compound, symmetry, system, theory, volume [Å³/atom], experimental value
Ba2TiNbO6, P4/mmm, -, MACE-MPA-0 (machine-learned potential), 13.8, -
InAu₃, Fm3̄m, -, TPSS, 18.4, InAu3 (Pmmn): volume 17.98 Å³/atom (diffraction)
ZrTaTi2Si4, Pmm2, at 3 GPa, revTPSS, 15.1, -
CuAgCl₂, R3m, at 6 GPa, GFN1-xTB (tight binding), 20.7, -
anosovite-type Ta₃N₅, -, +1.6% biaxial strain in the (001) plane, PET-OMat-S (machine-learned potential), 13.3, unstrained Ta3N5 (Cmcm): volume 12.73 Å³/atom (diffraction)
ordered Mo₀.₂₅W₀.₇₅, P2/m, -, EAM (force field), 15.9, -
AlScO₃, R32, -2% uniaxial strain along [0001], rigid-ion Morse (force field), 10.0, "unstrained AlScO3 (Pnma): volume 9.30 Å³/atom (293 K, diffraction)"
Ag₃HfC, Pm3̄m, -, r2SCAN meta-GGA, 16.2, -
TaBiBr, R3m, at 1 GPa, rev-vdW-DF2, 24.1, -
GaAgK₂F₆, Fm3̄m, -, DFT (PBEsol), 15.4, -
B2 ZnNi, -, -, RPBE, 12.3, volume 12.30 Å³/atom (diffraction)
spinel Si₃N₄, -, -, AM05, 8.3, Si3N4 (P63/m): volume 10.42 Å³/atom (diffraction)
ordered InAs₀.₂₅Sb₀.₇₅, R3m, -, DFT (PBEsol), 33.0, -
18H-SiC, P3m1, +1% biaxial strain in the (11-20) plane, DFT (PBEsol), 10.5, unstrained SiC (R3m): volume 10.36 Å³/atom (diffraction)
NiCo2Te4, Fd-3m, -, r2SCAN meta-GGA, 21.0, -
SiGe, Imm2, -, r2SCAN meta-GGA, 21.4, -
TaNbC2, P-6, -, DFT (PBE), 12.3, -
PdNiSi, F-43m, -, PET-OMat-S (machine-learned potential), 14.6, -
SnHfO₄, Cmmm, +1% uniaxial strain along [100], DFT (PBE), 12.8, -
α-cristobalite SiO2, P41212, -0.5% uniaxial strain along [001], SevenNet-0 (machine-learned potential), 15.3, unstrained SiO2 (P41212): volume 14.35 Å³/atom (diffraction)
In4Br7, R-3m, -, DFT (PBEsol), 34.0, volume 35.09 Å³/atom (diffraction)
Hf₂CuLaO₆, P4/mmm, -, DFT (PBEsol), 13.1, -
ordered Mg₀.₇₅Zn₀.₂₅O, R3̄m, -3% biaxial strain in the (0001) plane, DFT (PBE), 9.3, -
Nb₂FeAlBa₄O₁₂, Amm2, +4.5% uniaxial strain along [010], DFT (PBE), 13.8, -